DFT results

DFT (PBEsol) predicts that Ni4MgGe in P-6m2 has a lattice constant a of 4.046 angstrom, a c-axis lattice parameter of 4.965 angstrom, a crystallographic density D_x of 7.825 g/cc, a mean nearest-neighbour distance of 2.374 angstrom, a shortest bond length from Mg to its first coordination sphere of 2.336 angstrom and a largest Mg–ligand distance in the first coordination shell of 2.653 angstrom. DFT (PBE) gives FePt2Ni in P4/mmm a lattice constant a of 3.864 angstrom, a c-axis lattice parameter of 3.683 angstrom, a crystallographic density D_x of 15.24 g/cc, a mean nearest-neighbour distance of 2.669 angstrom, a shortest bond length from Ni to its first coordination sphere of 2.669 angstrom and a largest Ni–ligand distance in the first coordination shell of 2.732 angstrom. In experiments on it, a = 3.871, c = 3.635 Å (ferronickelplatinum) and the density is 15.39 g/cm³ (ferronickelplatinum, calculated from X-ray cell). PBE+U predicts that Li2Ni3TaO8 in R-3m has a lattice constant a of 5.920 angstrom and a c-axis lattice parameter of 14.67 angstrom. r2SCAN meta-GGA predicts that CuAl2-type dimolybdenum boride (+1% biaxial strain in the (001) plane) has a lattice constant a of 5.601 angstrom, a c-axis lattice parameter of 4.715 angstrom, a crystallographic density D_x of 9.103 g/cc, a mean nearest-neighbour distance of 2.380 angstrom, a shortest bond length from Mo to its first coordination sphere of 2.391 angstrom and a largest Mo–ligand distance in the first coordination shell of 3.027 angstrom. Experiment gives unstrained Mo2B (I4/mcm) a = 5.543, c = 4.735 Å (experimental value quoted from Kiessling). Experiment gives unstrained Mo2B (tetragonal, I4/mcm) a density of 9.26 g/cm³. r2SCAN meta-GGA predicts that MoRu3 in P63/mmc has a lattice constant a of 5.460 angstrom, a c-axis lattice parameter of 4.328 angstrom, a crystallographic density D_x of 11.86 g/cc, a mean nearest-neighbour distance of 2.677 angstrom, a shortest bond length from Ru to its first coordination sphere of 2.677 angstrom and a largest Ru–ligand distance in the first coordination shell of 2.732 angstrom. DFT (PBE) gives PdNi in P-6m2 (spins alternating (0001) planes) a lattice constant a of 2.686 angstrom, a c-axis lattice parameter of 4.294 angstrom, a crystallographic density D_x of 10.22 g/cc and a mean nearest-neighbour distance of 2.648 angstrom. DFT (PBEsol) gives O3-type sodium thiochromite a lattice constant a of 3.538 angstrom, a c-axis lattice parameter of 19.24 angstrom, a crystallographic density D_x of 3.322 g/cc and a mean nearest-neighbour distance of 2.506 angstrom. When it is measured, a = 3.55, c = 19.5 Å (caswellsilverite) and the density is 3.3 g/cm³ (caswellsilverite, calculated from cell, X-ray). DFT (PBEsol) predicts that Cs2NaMnF6 in Fm-3m has a lattice constant a of 8.669 angstrom, a crystallographic density D_x of 4.667 g/cc and a mean nearest-neighbour distance of 2.218 angstrom. In the lab, it shows a = 8.762 Å (cubic elpasolite, high-pressure form).